Simulation summary

DFT-PBE predicts that ZnIn2 (space group I4/mcm) (+0.8% uniaxial strain parallel to [001]) has an average DOS within approximately ±0.2 eV of the Fermi level of 0.394 states/eV per atom, a total energy per atom referenced to zero strain of 0.100 meV/atom and a uniaxial normal stress (compression negative) of 0.500 GPa.

PW91 gives hcp Fe (-1.5% uniaxial strain parallel to [11-20]) (remark: doubtful) an average DOS within approximately ±0.2 eV of the Fermi level of 1.279 states/eV per atom, a Fermi velocity averaged over the Fermi surface of 3.587 10⁵ m/s, a total energy per atom referenced to zero strain of 3.474 meV/atom and a uniaxial normal stress (compression negative) of -7.249 GPa.

r2SCAN+rVV10 predicts that Li4CoAuIn2 (space group R3m) has an average DOS within approximately ±0.2 eV of the Fermi level of 0.391 states/eV per atom, a degree of spin polarisation around EF of -24.48 % and a maximum spin magnetic moment on a single atom of 1.835 μ_B.

revTPSS predicts that BiAlPAs (space group Pmm2) (remark: doubtful) has an average DOS within approximately ±0.2 eV of the Fermi level of 0.173 states/eV per atom.

DFT-PBEsol predicts that a 2D sheet of NbWS2Se2 (ε_biax = +0.75% in plane) has an average DOS within approximately ±0.2 eV of the Fermi level of 0.505 states/eV per atom, a total energy per atom referenced to zero strain of 1.439 meV/atom and an average in-plane stress (tensile positive) of 1.086 N/m.

r2SCAN+D3(BJ) predicts that WReS2Te2 (space group P-6m2) has an average DOS within approximately ±0.2 eV of the Fermi level of 0.273 states/eV per atom.

DFT-r2SCAN predicts that TlHg3 (space group Pm-3m) (lattice parameters set to MgHg3 values) has an average DOS within approximately ±0.2 eV of the Fermi level of 0.244 states/eV per atom.

vdW-DF-cx predicts that Rh2Sb (space group Fm-3m) has an average DOS within approximately ±0.2 eV of the Fermi level of 0.445 states/eV per atom, a Fermi velocity averaged over the Fermi surface of 6.680 10⁵ m/s, a Hill-averaged shear modulus GH of 45.60 GPa, an aggregate Young's modulus Y (VRH) of 125.1 GPa, a c11 of 232.3 GPa and a c12 of 128.6 GPa.

DFT-PBEsol gives Cd3BiPAs2 (space group P-6m2) an average DOS within approximately ±0.2 eV of the Fermi level of 0.205 states/eV per atom.

DFT-PBE gives Ca2TiMoO6 (space group P4/mmm) an average DOS within approximately ±0.2 eV of the Fermi level of 0.254 states/eV per atom.

DFT-PBEsol gives MnCo2 (space group P-3m1) an average DOS within approximately ±0.2 eV of the Fermi level of 1.528 states/eV per atom and a Fermi velocity averaged over the Fermi surface of 2.883 10⁵ m/s.

DFT-PBE predicts that RbCuVN2 (space group P-4m2) has an average DOS within approximately ±0.2 eV of the Fermi level of 0.366 states/eV per atom, a degree of spin polarisation around EF of 63.21 % and a maximum spin magnetic moment on a single atom of 0.936 μ_B.

DFT-PBE gives WP (space group F-43m) an average DOS within approximately ±0.2 eV of the Fermi level of 1.414 states/eV per atom, a Fermi velocity averaged over the Fermi surface of 3.438 10⁵ m/s and an energy relative to the WC-type phase of 982.6 meV/atom.

As measured, Fe3Pt (Pm-3m) has an ordered moment of 2.7 μB (for Fe). LDA (VWN) predicts that L12 Fe3Pt (space group Pm-3m) has an average DOS within approximately ±0.2 eV of the Fermi level of 1.364 states/eV per atom, a degree of spin polarisation around EF of -12.83 % and a maximum spin magnetic moment on a single atom of 2.426 μ_B.

DFT (LDA) predicts that SnSi4C3Ge2 (space group R3m) (external pressure of 6 GPa) has an average DOS within approximately ±0.2 eV of the Fermi level of 0.136 states/eV per atom.

As measured, Au (Fm-3m) has a shear modulus of 28 GPa (hard), a Young's modulus of 79 GPa, a C11 of 186 GPa (fcc) and a C12 of 157 GPa (fcc). revTPSS gives fcc Au an average DOS within approximately ±0.2 eV of the Fermi level of 0.279 states/eV per atom, a Fermi velocity averaged over the Fermi surface of 13.59 10⁵ m/s, a Hill-averaged shear modulus GH of 29.92 GPa, an aggregate Young's modulus Y (VRH) of 84.95 GPa, a c11 of 197.8 GPa and a c12 of 165.6 GPa.

DFT-PBEsol predicts that Ti3Mo3Al4 (space group Amm2) (+3.38% shear strain between [001] and [100]) has an average DOS within approximately ±0.2 eV of the Fermi level of 0.436 states/eV per atom, a total energy per atom referenced to zero strain of 6.894 meV/atom and a τ of 4.214 GPa.

rev-vdW-DF2 gives SnGe5 (space group Imm2) (+2.4% equibiaxial strain in (100), other strain components zero) an average DOS within approximately ±0.2 eV of the Fermi level of 0.083 states/eV per atom, a total energy per atom referenced to zero strain of 11.27 meV/atom and a ⟨σ∥⟩ (tension positive) of 2.721 GPa.

DFT (LDA) gives Zr3Nb3SnSb (space group R3) (sheared by +3.38% between the [1-100] and [0001] axes) an average DOS within approximately ±0.2 eV of the Fermi level of 1.329 states/eV per atom.

DFT-PBE gives MoCoGe (space group P-62m) an average DOS within approximately ±0.2 eV of the Fermi level of 0.921 states/eV per atom, a degree of spin polarisation around EF of -19.09 % and a maximum spin magnetic moment on a single atom of 0.839 μ_B.

DFT (LDA) gives W2IrCo5 (space group Amm2) (on the lattice of Ta2IrCo5) an average DOS within approximately ±0.2 eV of the Fermi level of 0.960 states/eV per atom, a degree of spin polarisation around EF of 0.93 % and a maximum spin magnetic moment on a single atom of 0.155 μ_B.

As measured, Sn (Fd-3m) has a C11 of 69 GPa (gray tin, 300 K), a C12 of 29.3 GPa (inelastic neutron scattering) and a C44 of 36.2 GPa (semiconducting form). As measured, Sn (I41/amd) has a shear modulus of 20 GPa and a Young's modulus of 49.9 GPa (cast). DFT (LDA) gives alpha-Sn (space group Fd-3m) an average DOS within approximately ±0.2 eV of the Fermi level of 0.059 states/eV per atom, a Hill-averaged shear modulus GH of 23.69 GPa, an aggregate Young's modulus Y (VRH) of 60.63 GPa, a c11 of 68.00 GPa, a c12 of 34.71 GPa and a c44 of 30.01 GPa.

revPBE gives Na2ZnGe (space group Cmcm) (sheared by +2.4% between the [010] and [100] axes) (remark: doubtful) an average DOS within approximately ±0.2 eV of the Fermi level of 0.082 states/eV per atom.

DFT-PBEsol predicts that ordered Hf0.2Zr0.4Ti0.4N (space group R3m) ((0001) biaxial strain, ε = -1.5%) has an average DOS within approximately ±0.2 eV of the Fermi level of 0.351 states/eV per atom and a ⟨σ∥⟩ (tension positive) of -7.856 GPa.

DFT-PBE gives Hf4CSb4 (space group I4/mmm) an average DOS within approximately ±0.2 eV of the Fermi level of 0.846 states/eV per atom.

DFT-PBEsol gives V3Nb3Si2 (space group R32) an average DOS within approximately ±0.2 eV of the Fermi level of 1.410 states/eV per atom.

DFT-PBE predicts that Co4VZrSi4 (space group C2/m) has an average DOS within approximately ±0.2 eV of the Fermi level of 0.586 states/eV per atom, a degree of spin polarisation around EF of 11.47 % and a maximum spin magnetic moment on a single atom of 0.983 μ_B.

rSCAN predicts that GaBAsSb (space group P3m1) has an average DOS within approximately ±0.2 eV of the Fermi level of 0.355 states/eV per atom and a Fermi velocity averaged over the Fermi surface of 9.309 10⁵ m/s.

rSCAN predicts that TiMoN2 (space group P-3m1) has an average DOS within approximately ±0.2 eV of the Fermi level of 0.299 states/eV per atom and a Fermi velocity averaged over the Fermi surface of 3.759 10⁵ m/s.

WC predicts that a sheet of NbS2 (on the lattice of NbSe2) has an average DOS within approximately ±0.2 eV of the Fermi level of 1.072 states/eV per atom.

DFT (LDA) gives Zr2TiN3 (space group Immm) an average DOS within approximately ±0.2 eV of the Fermi level of 0.407 states/eV per atom.

DFT-r2SCAN predicts that Au2Cu2InSn (space group I4mm) (sheared by +3.38% between the [110] and [001] axes) has an average DOS within approximately ±0.2 eV of the Fermi level of 0.290 states/eV per atom, a total energy per atom referenced to zero strain of 2.388 meV/atom and a τ of 1.234 GPa.